| Formula | Space group | System | Theory | Remark | Largest spin moment on one atom [μB] | observed |
|---|---|---|---|---|---|---|
| calcite-type FeBO3 | - | - | r2SCAN | - | 4.108 | ordered moment = 4.7 μB (for Fe, at 77 K) |
| Th2N2Se | No. 164 | substitutional Sb on the Se site (Sb_Se), 1 of 6 replaced | r2SCAN | doubtful | 0.470 | - |
| TaVFe4 | No. 216 | - | WC | doubtful: the result may owe much to the strain of another method's geometry | 1.586 | - |
| V2Pt3S3Se7 | No. 8 | two-dimensional crystal, number of layers: 1 | r²SCAN+D3(BJ)-ATM | - | 1.250 | - |
| Rb19BaCu4Sb8 | No. 8 | - | PBEsol | doubtful: the moment doesn't fit the electron count, so bands are partly filled on this k-mesh | 0.068 | - |
| BaVSnF6 | P1 | - | PBEsol+U | - | 2.688 | - |
| AmCl3 | No. 176 | - | PBEsol+U | - | 6.123 | - |
| melilite-type Be2Pr2GeO7 | - | - | MS0 | not the ground state | 1.885 | - |
| LiNbO3-type MgTiO3 | R3c | Ru substituting for Ti, 1 in 8 | r2SCAN | doubtful: differences from other cells or methods may come from unequal k-meshes, smearings or other settings | 1.260 | - |
| Na2Ba2UO2S4 | No. 2 | substitutional Cl on the O site (Cl_O), 1 of 6 replaced | PBEsol | doubtful | 0.714 | - |
| FeAsO4 (100) | No. 31 | 8.7-Å-thick slab | HSE06 | not the ground state | 4.264 | - |
| ordered MnClBr0.5I0.5 | No. 8 | - | r2SCAN | - | 4.524 | - |